{"formula": "In2S3", "sg": "R-3c", "case": "+1% biaxial strain in the (10-10) plane", "xc": "PBE", "c lattice constant [angstrom]": 18.06, "mass density [g/cm³]": 4.667, "mean nearest-neighbour (NN) spacing [angstrom]": 2.595, "shortest S–X distance (X in the first shell) [angstrom]": 2.592, "distance from S to its farthest first-shell neighbor [angstrom]": 2.761, "(10-10) out-of-plane strain [%]": -0.935, "experiment": "unstrained In2S3 (I41/amd): density = 4.63 g/cm³; unstrained In2S3 (R-3c): a = 6.561, c = 17.57 Å (diffraction)"}
{"formula": "wurtzite gallium nitride", "sg": "P6_3mc", "case": "under uniaxial strain of +2.4% in the [1-100] direction", "xc": "PBEsol", "remark": "without LO-TO splitting", "highest phonon wavenumber at q = 0 (without LO–TO splitting) [cm⁻¹]": 670, "experiment": "unstrained GaN (P63mc): highest zone-centre phonon = 692 cm⁻¹ (300 K, inelastic x-ray scattering)"}
{"formula": "ferric oxide", "sg": "R-3c", "case": "under uniaxial strain of -1% in the [11-20] direction", "xc": "rigid-ion Morse (force field)", "V/N [Å^3/atom]": 9.5, "experiment": "unstrained Fe2O3 (R-3c): volume = 10.06 Å³/atom (diffraction)"}
{"formula": "Ge3Ni2Pd2Si", "sg": "Pm", "case": "under uniaxial strain of +1.5% in the [100] direction", "xc": "r²SCAN", "distance from Si to its farthest first-shell neighbor [angstrom]": 2.731, "mean strain normal to the load axis [%]": -0.504}
{"formula": "O5TaV", "sg": "I4mm", "xc": "r²SCAN", "V/N [Å^3/atom]": 17.0, "experiment": "O5TaV (Pnma): volume = 16.19 Å³/atom (diffraction)"}
{"formula": "NaLiS2", "sg": "P63/mmc", "xc": "PET-OMAD-S (machine-learned potential)", "formation energy per atom [eV per atom]": -0.90}
{"formula": "CuSe", "sg": "Cmcm", "xc": "PBEsol+D3(BJ)", "mean density of states in a window of roughly ±0.4 eV centred on E_F [states/eV per atom]": 0.357}
{"formula": "CoMnNiW", "sg": "Fmmm", "case": "(001)-plane biaxial strain: +1.5%", "xc": "PET-OMAD-S (machine-learned potential)", "elastic strain energy [meV per atom]": 8.624, "average in-plane stress (tensile positive) [GPa]": 7.791}
{"formula": "MgZn2O3", "sg": "P3m1", "xc": "PBE0", "calculated bandgap energy [eV]": 3.53, "experiment": "MgZn2O3 (alloy, P63mc): band gap = 3.99 eV (film, optical transmission)"}
{"formula": "Ba3HfO9Sn2", "sg": "P4/mmm", "xc": "PBE", "m_h* (harmonic average over directions) [mₑ]": 1.408}
{"formula": "chalcopyrite silver gallium sulfide", "sg": "I-42d", "case": "at a pressure of 4 GPa", "xc": "LDA", "V/N [Å^3/atom]": 19.7, "experiment": "AgGaS2 (I-42d) at ambient pressure: volume = 21.30 Å³/atom (diffraction)"}
{"formula": "AlGaO6Sc2", "sg": "P-6m2", "case": "(0001)-plane biaxial strain: -1%", "xc": "r²SCAN", "CBM effective mass [mₑ]": 0.61}